Computed values

[PET-OMAD-S (machine-learned potential)] CdSe [#194], at the lattice parameters of CdS: K0 = 120 GPa; vs measured: unstrained CdSe (P63mc): bulk modulus = 53 GPa
[PBE0@PBE] 4H-SiC, initial structure: P63mc: calculated min. direct gap = 5.062 eV; vs measured: SiC (cubic, F-43m): smallest direct gap = 6.0 eV (300 K)
[PET-OMAD-S+D3(BJ) (machine-learned potential)] CuAu-ordered Ga2PAs [P-4m2]: V/N = 21 A^3/atom
[PW91] B2 HgTe: V/N = 28 A^3/atom; vs measured: HgTe (F-43m): volume = 33.70 Å³/atom (diffraction)
[DFT-PBE] Mg₃ZnO₄ [#123]: static dielectric constant κ = 14
[DFT-PBEsol] Sn₂ZnO₃ [#12], biaxially strained by +3% in the (001) plane, cell otherwise fixed: strain energy Es = 12.88 meV per atom, direction-averaged in-plane stress σip (positive for tension) = 4.073 GPa
[PBE+U] CdCo₃Mn₄O₁₂ [#204]: E_form = -1.6 eV/atom
[r²SCAN+rVV10] GaAlAsSb [#160]: wavenumber of the lowest-lying optical phonon at the Brillouin zone centre (negative if imaginary) = 58.60 cm-1